DFT results

When C₅H₆AgClN₂O₄ (space group P1̄) is calculated with r²SCAN+rVV10, the elastic constant (C44) is 8.2 GPa, the elastic constant (C55) is 13.5 GPa, the elastic constant (C66) is 11.9 GPa, the elastic constant (C14) is 2.6 GPa, the elastic constant (C15) is -7.7 GPa and the elastic constant (C16) is -4.9 GPa. We ran HSE06 hybrid DFT on 1T-PdSe₂ and found that its calculated band gap is 0.00 eV. Experiment gives PdSe2 (layered pentagonal, Pbca) a band gap of 0.5 eV (optical transmission and reflection).